{"formula": "Rb₂PtC₂", "sg": "P-3m1, #164", "xc": "MS2", "remark": "without LO-TO splitting", "highest zone-center phonon frequency [cm-1]": 1829, "measured": "highest zone-centre phonon = 1833 cm⁻¹ (powder, Raman)"}
{"formula": "PtAg3", "sg": "Pmmm", "xc": "PBEsol+SOC", "remark": "doubtful: it includes the strain energy of another functional's geometry", "formation energy [eV/atom]": 0.0}
{"formula": "Ga2S3", "sg": "C2/m", "xc": "DFT-r2SCAN", "volume [Å³/atom]": 19, "measured": "Ga2S3 (Cc): volume = 21.34 Å³/atom (294 K, diffraction)"}
{"formula": "KBiS₂", "sg": "R-3m, #166", "xc": "DFT-r2SCAN", "volume [Å³/atom]": 27, "measured": "volume = 27.18 Å³/atom (293 K, diffraction)"}
{"formula": "Cu3Au-type Cu₃Pt", "xc": "PET-OMAD-S (machine-learned potential)", "shear modulus (Hill average) [GPa]": 59.75, "Young's modulus (Hill average) [GPa]": 161.8, "highest zone-centre vibration of the computed cell [cm⁻¹]": 234.2, "energy of mixing from Pt and Cu in the Fm-3m structure [meV/atom]": -132.0, "Poisson's ratio (Hill average)": 0.354, "longitudinal speed of sound in a polycrystal [km/s]": 4.509}
{"formula": "ZrIr₃", "sg": "Pm-3m, #221", "case": "lattice parameters set to TiIr₃ values", "xc": "PET-OMAD-S (machine-learned potential)", "bulk modulus [GPa]": 387}
{"formula": "HgTe", "sg": "F-43m", "xc": "PET-OMAD-S (machine-learned potential)", "Poisson's ratio (Hill average)": 0.392, "longitudinal speed of sound in a polycrystal [km/s]": 2.499, "transverse speed of sound in a polycrystal [km/s]": 1.054, "elastic Debye temperature [K]": 108.8, "measured": "Poisson's ratio = 0.344 (isotropic average of measured elastic constants), longitudinal speed of sound = 2.76 km/s (298 K), Debye temperature = 142.8 K (from elastic constants, limit T to 0 K)"}
{"formula": "antiperovskite Sr₃NSb", "case": "(111) biaxial strain, ε_∥ = +2.4%, ε_⊥ = 0", "xc": "DFT-PBEsol", "energy relative to the unstrained cell [meV/atom]": 11.38, "mean in-plane stress, positive in tension [GPa]": 2.730}